{"formula": "SrB4O7", "sg": "Pmn21", "xc": "DFT-PBEsol", "lattice constant a [Å]": 10.710, "lattice constant b [Å]": 4.422, "lattice constant c [Å]": 4.231, "experiment": "a = 10.724, b = 4.447, c = 4.239 Å (diffraction, on the paper's own axes)"}
{"formula": "Cs₂AgBiBr₆", "sg": "Fm3̄m, #225", "xc": "DFT (r2SCAN)", "highest phonon at Γ with LO-TO splitting [cm⁻¹]": 174}
{"formula": "Cs₂Hg₃S₄", "sg": "Ibam, #72", "xc": "r2SCAN0", "calculated least direct gap [eV]": 3.82, "experiment": "optical gap 2.8 eV (roughly, at an unstated temperature)"}
{"formula": "Ni₂HfGa", "sg": "Fm3̄m, #225", "xc": "OFR2", "volume [Å³/atom]": 13.5, "experiment": "volume 13.81 Å³/atom (diffraction)"}
{"formula": "beta-K2SO4-type Tl₂SeO₄", "xc": "HSEsol", "remark": "it relaxed far from the starting structure", "formation energy [eV/atom]": -0.82, "experiment": "formation enthalpy -151 kcal/mol (298 K)"}
{"formula": "monoclinic Cu₂SnS₃", "xc": "PBE+D3", "calculated band gap [eV]": 0.00}
{"formula": "AuGa₂", "sg": "Fm3̄m, #225", "xc": "hybrid DFT (HSE06)", "elastic constant C33 [GPa]": 91.9, "elastic constant C44 [GPa]": 26.6, "elastic constant C66 [GPa]": 26.6}
{"formula": "tetragonal CaWO₄", "xc": "r2SCAN0", "elastic constant C33 [GPa]": 140, "elastic constant C44 [GPa]": 35.6, "elastic constant C66 [GPa]": 44.4, "experiment": "C33 128 GPa (single crystal, 293 K), C44 33.7 GPa (scheelite, single crystal, 298 K), C66 45.07 GPa (300 K, ultrasound velocities)"}
{"formula": "YAl2", "sg": "Fd-3m", "xc": "B3LYP", "isotropic shear modulus [GPa]": 60.1, "isotropic Young's modulus [GPa]": 144, "isotropic Poisson's ratio": 0.196, "elastic constant C11 [GPa]": 171, "elastic constant C12 [GPa]": 32.7, "elastic constant C13 [GPa]": 32.7, "experiment": "C11 171 GPa"}
{"formula": "CoNb2O6", "sg": "Pbcn", "xc": "hybrid DFT (HSE06)", "calculated band gap [eV]": 3.82}
{"formula": "RbPb₂Cl₅", "sg": "P2₁/c, #14", "xc": "vdW-DF2", "volume [Å³/atom]": 30.8}
{"formula": "Rb₂CuCl₄", "sg": "Cmce, #64", "xc": "MS2", "isotropic shear modulus [GPa]": 8.44, "isotropic Young's modulus [GPa]": 21.8, "isotropic Poisson's ratio": 0.292, "elastic constant C11 [GPa]": 41.5, "elastic constant C12 [GPa]": 11.1, "elastic constant C13 [GPa]": 11.1}